Benchmark for rhombohedral Bi2Te3 (R-3m)

Static dielectric constant. Measurements give 75 (single crystal, along c, 15 K, far-infrared reflectivity) and 360 (rhombohedral layered (tetradymite type), in the basal plane, earlier optical experiment quoted). Calculations give 69.9 with GGA-PBE, 73.4 with r2SCAN+D4, 74.1 with r2SCAN+rVV10, 86.7 with HSE06+D3, 73.9 with r²SCAN, 81.2 with HSEsol, 74.1 with r2SCAN and r2SCAN+rVV10 and 74.6 with r2SCAN+D3.

Lattice constant a. Experiment gives 4.386 Å (tetradymite type). Calculations give 4.441 Å with GGA-PBE, 4.385 Å with PBE0, 4.352 Å with revPBE+D3, 4.4 Å with r2SCANh, 4.377 Å with GGA-PBEsol, 4.4 Å with r2SCAN+D4, 4.536 Å with LAK, 4.349 Å with DFT-LDA, 4.387 Å with HSE, 4.417 Å with r²SCAN, 4.417 Å with vdW-DF3-opt2, 4.392 Å with r2SCAN+D3, 4.615 Å with vdW-DF2 and 4.386 Å with vdW-DF-cx.

Lattice thermal conductivity at 300 K. Measurements give 1.6 W/(m K) (thermal conductivity, 300 K), 3 W/(m K) (thermal conductivity, tetradymite, 300 K) and 2 W/(m K) (thermal conductivity, hexagonal layered). Calculations give 1.446 W/(m K) with rVV10, 1.656 W/(m K) with PET-MAD-S 1.6+D3(BJ) (machine-learned potential), 1.7 W/(m K) with r2SCAN+rVV10, 1.71 W/(m K) with Boltzmann equation in r2SCAN+D4, 2.865 W/(m K) with PET-OMAD-S+D3(BJ) (machine-learned potential), 1.5 W/(m K) with Boltzmann equation in PET-MAD (on a structure that the potential relaxed and DFT didn't), by the Boltzmann equation in a learned potential, 1.72 W/(m K) with Boltzmann equation in r2SCAN+rVV10 and 1.654 W/(m K) with r2SCAN+D3(BJ).

Volume. Measurements give 33.87 Å³/atom (diffraction) and 33.95 Å³/atom (diffraction). Calculations give 36.55 Å³/atom with r²SCAN, 36.36 Å³/atom with HSE, 36.91 Å³/atom with GGA-PBE, 33.85 Å³/atom with HSEsol, 33.65 Å³/atom with GGA-PBEsol, 36.2 Å³/atom with MACE-MPA-0 (a learned potential that was trained on PBE), at its own relaxed structure and not DFT's, 35.43 Å³/atom with r2SCAN+D4, 33.94 Å³/atom with vdW-DF-cx, 35.06 Å³/atom with r2SCAN+U+rVV10, 36.23 Å³/atom with PET-MAD (a learned potential that was trained on r2SCAN), at its own relaxed structure and not DFT's, 37.15 Å³/atom with PET-OMat (a learned potential that was trained on PBE), at its own relaxed structure and not DFT's, 36.39 Å³/atom with PBE0, 32.9 Å³/atom with DFT-LDA and 36.13 Å³/atom with rVV10.

Mean speed of sound. Experiment gives 1.778 km/s (continuous-wave resonance) and 1.75 km/s (powder, 20 K, Debye average from the Debye level in nuclear inelastic scattering). Calculations give 1.72 km/s with r2SCAN+rVV10.

Young's modulus. Measurements give 32.4 GPa (single crystal, bulk, nanoindentation) and 47 GPa (polycrystal, 300 K, resonant ultrasound). Calculations give 25.2 GPa with GGA-PBE, 57 GPa with PBE+D3, 26.1 GPa with PBE0, 32 GPa with r²SCAN, 65 GPa with HSE06+D3, 45.3 GPa with optB86b-vdW, 30.4 GPa with MS2, 64.7 GPa with revPBE+D3, 31.8 GPa with r2SCAN0, 45.2 GPa with rev-vdW-DF2, 61.7 GPa with DFT-LDA, 53.3 GPa with GGA-PBEsol, 22.5 GPa with BEEF-vdW and 47.3 GPa with vdW-DF3-opt2.

C66. Experiment gives 23.35 GPa (single crystal, 300 K, sound velocity). Calculations give 18.8 GPa with vdW-DF2, 22 GPa with PBE0, 29.6 GPa with DFT-LDA, 28.1 GPa with PBE+D3, 25.6 GPa with r2SCAN+rVV10, 27 GPa with GGA-PBEsol, 20.2 GPa with GGA-PBE, 26.9 GPa with HSEsol, 24.5 GPa with optB86b-vdW, 32.2 GPa with HSE06+D3, 23.5 GPa with OFR2, 24.8 GPa with vdW-DF3-opt2, 21.8 GPa with r²SCAN and 20.6 GPa with LAK.

C44. Measurements give 27.38 GPa (single crystal, 300 K) and 27.4 GPa (at room temperature, on a single crystal). Calculations give 29.3 GPa with GGA-PBEsol, 7.1 GPa with r²SCAN, 19 GPa with r2SCAN+D3, 19.5 GPa with r2SCAN+rVV10, 42.3 GPa with revPBE+D3, 5.2 GPa with PBE0, 22.6 GPa with rev-vdW-DF2, 22.5 GPa with optB86b-vdW, 7.3 GPa with GGA-PBE, 6.6 GPa with BEEF-vdW, 24.7 GPa with vdW-DF3-opt2, 36.2 GPa with DFT-LDA, 7.9 GPa with r2SCANh and 13.9 GPa with OFR2.